First-principles data

According to PBEsol, BaFeMnP2 [I-4m2] has a density of 5.900 g cm⁻³, a ⟨dNN⟩ of 2.420 Å, an a of 3.786 Å, a length of lattice vector c of 12.18 Å and a mean distance between the manganese site and the 4 closest atoms of 2.201 Å. At the PBEsol level, Al2Pt3Co [P4mm] shows an average DOS within approximately ±0.2 eV of the Fermi level of 0.699 states/eV per atom. At the r²SCAN level, Mn2CaP2 [I4/mmm] (antiferromagnetic order between adjacent (100) planes) shows an average DOS within approximately ±0.4 eV of the Fermi level of 0.609 states/eV per atom and a largest on-site spin moment of 2.614 μB. Experimentally, Mn2CaP2 (P-3m1) has an ordered moment of 4.2 μB (for Mn, give or take 0.5, at a low temperature, by neutron diffraction, on a single crystal). At the PBEsol level, Gd3MgO [R-3m] shows a heat of formation of -1.2 eV/atom. According to LDA, ordered Pb3HgTe0.5S0.5Se3 [I4mm] has an average DOS within approximately ±0.4 eV of the Fermi level of 0.242 states/eV per atom. According to r²SCAN, Pb2SnLa6 [Amm2] (with the lattice vectors of La6GePb2) has an average DOS within approximately ±0.2 eV of the Fermi level of 0.851 states/eV per atom. At the PET-OMAD-S (machine-learned potential) level, MoNi4 [I4/m] (+1% biaxial strain in the (110) plane) shows an E_strained − E_unstrained of 2.280 meV per atom and a direction-averaged in-plane stress σip (positive for tension) of 3.238 GPa. At the r²SCAN level, ordered In0.5Ga0.5Al2Bi2P [Cm] shows a reflectance at 589 nm of 40.35 %, a real refractive index (589 nm) of 4.105, an extinction coefficient κ (λ = 589 nm) of 1.211, a real refractive index (193 nm) of 0.939 and an extinction coefficient κ (λ = 193 nm) of 2.233. At the PBEsol level, VO2 (vanadium dioxide) [I41/a] (with the lattice vectors of NbO2) (remark: doubtful: two programs disagree under PBEsol) shows a largest on-site spin moment of 0.876 μB. According to PET-OMAD-S (machine-learned potential), Al3B2As5 [Imm2] has an average volume per atom of 19 Å³/atom. At the MACE-MPA-0 (machine-learned potential) level, Ir6TiTa [P-6m2] (remark: without LO-TO splitting) shows a maximum zone-center phonon frequency (no LO-TO splitting) of 193 cm⁻¹. According to PET-OMAD-S (machine-learned potential), MgSr2S3 [P-3m1] (remark: without LO-TO splitting) has a maximum zone-center phonon frequency (no LO-TO splitting) of 313 cm⁻¹.